Simulation summary

* Ni2SiGe (Pmc21), (010) surface, 5.7 Å film: PBE surface energy per unit area 1.84 J/m2
* InSc3YN5 (Imm2, no. 44): r2SCAN computed bandgap energy 0.96 eV
* V2CuO6 (P-1, no. 2), neutral oxygen monovacancy (v_{O}) (site 3 of 3), supercell of 36 atoms: PBEsol+U (remark: doubtful) computed largest energy gap near the Fermi level 0.965 eV
* WGeSi, (100) film, about 8 Å thick, with Ta for the outermost Ge: PBEsol mean NN distance 2.586 Å, geometric thickness (center to center of the outermost atoms) 6.844 Å, nearest-neighbour separation between a substitutional atom and the host film 2.637 Å
* SnTaS3Se (Pm, no. 6), atomically thin sheet, number of layers: 1: rev-vdW-DF2 DOS near E_F (about ±0.2 eV) 0.391 states/eV per atom
* GaAlCu2O4 (P-3m1, no. 164), neutral antisite gallium on the copper sublattice (GaCu), 32-atom simulation cell, with respect to the elemental phases: PBEsol defect formation energy 0.28 eV
* PdSeS (Pca21, no. 29), neutral palladium self-interstitial (Pd_{i}), 24-atom simulation cell, with respect to the elemental phases: r2SCAN (remark: doubtful: it includes the strain energy of another functional's geometry) defect formation energy 1.19 eV
* Os (P63/mmc), Ag substituting for Os, under +1.5% of biaxial strain in the (0001) plane, 4.17% Ag: PBEsol DOS near E_F (about ±0.4 eV) 0.663 states/eV per atom
* Al2InN3 (Cm, no. 8): PBE lattice constant a 12.08 Å, lattice parameter b 3.255 Å, unit-cell edge length c 7.723 Å
* 4Hb-TaSe2, atomically thin sheet, number of layers: 1: LDA DOS near E_F (about ±0.2 eV) 0.615 states/eV per atom
* Ga4Te2SeS (P3m1, no. 156), neutral interstitial hydrogen atom (H_{i}), 32-atom simulation cell, with respect to the elemental phases: PBE+D3(BJ) defect formation energy 1.20 eV
* Ga5InAs6 (P31m, no. 157): PBEsol elastic tensor component C33 145.8 GPa, elastic tensor component C44 31.51 GPa, ν (Hill average) 0.257, Vickers hardness predicted by an empirical model 5.865 GPa, v_L (polycrystal) 4.702 km/s, v_t (polycrystal) 2.688 km/s
* AlNiReLu (F-43m, no. 216), (110) surface, film thickness 4.4 Å: PBEsol DOS near E_F (about ±0.2 eV) 0.948 states/eV per atom
* TiZrC2 (R-3m, no. 166): LAK DOS near E_F (about ±0.4 eV) 0.136 states/eV per atom
* Zn2CdO3 (Imm2, no. 44), (010) surface, film thickness 5.1 Å: PBE computed bandgap energy 1.27 eV
* 1T-TaS2, atomically thin sheet, 3 monolayers: PBE+D3(BJ) work function 5.09 eV [observed: TaS2 (P-3m1): work function = 5.2 eV]
* Si3CO8 (C2, no. 5): PBE (remark: doubtful: it includes the strain energy of another functional's geometry) formation energy -2.24 eV atom⁻¹
* HfCd, (110) film, about 9 Å thick ({100} on the underlying cubic axes), with Li for the outermost Cd: PBE computed bandgap energy 0.00 eV
* InAlCO (P3m1), (11-20) surface, 6.8 Å film: MACE-MPA-0 (machine-learned potential) surface energy per unit area 0.91 J/m2
* Ag3CuI4 (P-43m, no. 215): MACE-MPA-0 (machine-learned potential) volume per atom 34.3 Å3/atom
* chalcopyrite NaPN2 (I-42d, no. 122): LDA formation energy -1.11 eV atom⁻¹
* face-centered cubic Pt, (110) surface, film thickness 7.0 Å: PBEsol computed bandgap energy 0.00 eV [observed: bulk Pt (Fm-3m): band gap = 0 eV (a metal, no gap)]
* SnK8Si3O12 (Pm, no. 6): PBEsol (remark: doubtful: the cell and its end members may not have kept one structure) formation energy referenced to the Pnma phases of K2SnO3 and K2SiO3 35.28 meV per atom
* zinc-blende ZnSe (F-43m), (110) surface, 10.1 Å film: PBEsol+D3(BJ) computed minimum direct energy gap 1.695 eV [observed: bulk ZnSe (F-43m): band gap = 2.6 eV (300 K)]